Computed values

| compound | space group | system | method | remark | result | expt. |
|---|---|---|---|---|---|---|
| Sn2Cd3Te5 | R-3m | - | DFT (PBEsol) | - | volume 28.6 A^3/atom | - |
| β-CsSnBr3 | - | biaxially strained by -1.5% in the (001) plane | HSE06 hybrid DFT | - | out-of-plane strain normal to (001) 0.884 % | - |
| C10Br8N2 | P2_1/c | at a pressure of 1 GPa | r2SCAN+D3(BJ) | without LO-TO splitting | highest Γ-point phonon frequency 2151 1/cm | - |
| Ba3CdO4 | Cmmm | on the lattice of Ba3SrO4 | HSE06 hybrid DFT | - | conduction-band effective mass 0.33 m_0 | - |
| V2Sn3S6Se4 | P3m1 | +2% uniaxial deformation along [11-20] | r2SCAN+D3(BJ) | - | unit cell dimension a 3.592 Å; c-axis length 29.60 Å; D_calc 4.786 g/cm3; average nearest-neighbor distance 2.485 Å; shortest Se nearest-neighbour distance 2.533 Å; first-shell Se bond distance (max.) 2.672 Å | - |
| Tl2Se5 | C2/m | - | OFR2 | - | conduction-band effective mass 0.17 m_0 | - |
| RuNi4Al5 | P4/mmm | +1.5% uniaxial deformation along [001] | DFT-LDA | - | DOS within ~0.2 eV of EF 0.422 states/eV per atom | - |
| RbHf2Cl6 | P-31m | - | DFT-LDA | - | lowest ω_opt(Γ) (< 0 if imaginary) -103.2 1/cm | - |
| mu-Nb6Fe7 | R-3m | - | HSE06 hybrid DFT | - | net spin moment 1.36 Bohr magnetons per atom | - |
| Mg4Au3Ga | R-3m | - | r2SCAN meta-GGA | - | D_calc 8.931 g/cm3; average nearest-neighbor distance 2.804 Å; unit cell dimension a 4.633 Å; c-axis length 22.75 Å; Ga-site bond length averaged over the 14 nearest neighbours 3.025 Å | - |
| Pd2CuPb | Pmmn | - | DFT (PBEsol) | - | DOS within ~0.4 eV of EF 0.392 states/eV per atom | - |
| HfSi | Cmmm | - | optB88-vdW | - | volume 17.9 A^3/atom | HfSi (Pnma): volume 16.97 Å³/atom (diffraction) |
| Ir2Co7Ni | P3m1 | - | r2SCAN-L | doubtful: it includes the strain energy of another functional's geometry | formation energy per atom 0.07 eV per atom | - |
| cubic perovskite SrSiO3 | - | - | MS2 | - | conduction-band effective mass 0.31 m_0 | - |
| Zr3Mo5 | Im-3m | - | HSE06 hybrid DFT | doubtful: it includes the strain energy of another functional's geometry | formation energy per atom 0.15 eV per atom | - |
| Ba3As2S8 | P-3m1 | biaxially strained by +1.5% in the (0001) plane | r2SCAN meta-GGA | - | photon energy at which the absorption coefficient reaches 10 μm⁻¹ 3.395 eV; reflectance (589 nm) 18.59 %; index of refraction at 589 nm 2.515; optical constant k at λ = 589 nm 0.024; index of refraction at 193 nm 2.319; optical constant k at λ = 193 nm 1.651 | - |
| SrAg4Ge3 | P4/mmm | - | HSE12s+SOC | - | theoretical Eg 0.00 eV | - |
| MoAu5 | P2/m | -1.6% biaxial strain in the (001) plane | HISS | - | net spin moment 0.00 Bohr magnetons per atom | - |
| wadsleyite (Mg2SiO4) | Imma | - | r2SCAN meta-GGA | - | theoretical minimum direct energy gap 5.582 eV | Mg2SiO4 (forsterite, Pnma): band gap 7.8 eV |
| C4H6Cl10Si4 | P-1 | - | HSE06+D3 | - | theoretical minimum direct energy gap 6.514 eV | - |
| WAu3 | Pmmn | - | r2SCAN meta-GGA | - | volume 16.9 A^3/atom | - |
| α-AgGaO2 | - | - | optB88-vdW | - | volume 12.6 A^3/atom | AgGaO2 (Pna21): volume 13.59 Å³/atom (293 K, diffraction) |
| Ga4AlP5 | I-4m2 | - | TASK | - | median photon energy hν for optical transitions 5.676 eV | - |
| Sn2Pb6Se6TeS | Imm2 | - | DFT (PBEsol) | - | formation energy per atom -0.47 eV per atom | - |